Calculated properties

With r2SCAN+rVV10, we obtain for CuCrAs2S6 [P21/c] (remark: the magnetic order is undecided) a net magnetization of 0.30 μ_B/atom.
Calculations on UN [Fm-3m] with PBEsol yield a V/N of 13.9 Å³ per atom. As measured, it has a volume of 14.62 Å³/atom (diffraction).
Calculations on Ta3C [R-3m] with r2SCAN yield a shear modulus of 52 GPa and an elastic modulus of 146 GPa.
Calculations on a BaAgZn(11-24) slab [P6₃/mmc] with r2SCAN yield an E_vac − EF of 2.56 eV.
With r2SCAN, we obtain for a La₂TlN(001) slab [Cmcm] a surface energy of 0.72 J/m^2.
Calculations on Bi₂₄VSb₇Te₄₈ [P1] with r2SCAN+rVV10 (remark: the magnetic order is undecided) yield a maximum atomic magnetic moment μ_max of 2.06 μ_B, a μ0M of 0.01 T and an energy of the lowest non-ferromagnetic order relative to the ferromagnetic state of 0.0 meV per magnetic atom.
With HSE06, we obtain for Ga4GeSb2Te [I-42m] a theoretical bandgap energy of 0.79 eV.
Calculations on Pd₅SnSe₂ [I4/mmm] with r2SCAN+rVV10 yield a density of 9.32 g/cc, a formation energy ΔEcp relative to the most competing phases of 31 meV atom⁻¹, an E_coh per atom of 4.31 eV/atom and a DOS at the Fermi level of 0.35 per eV per atom.
Calculations on CuCd₂GaTe₄ [I-4] with HSE06 yield a theoretical smallest valence-to-conduction band separation at the same k-point of 1.32 eV.
With HSE06+D3, we obtain for HfSe2S [P21/m] a net magnetization of 0.00 μ_B/atom.
Calculations on a Mn₃Al₂B₂(150) slab [Cmmm] with r2SCAN yield a surface energy of 2.19 J/m^2.
With r2SCAN+rVV10, we obtain for RaSr₃Ti₄O₁₂ [Im-3m] a bulk modulus B of 190 GPa.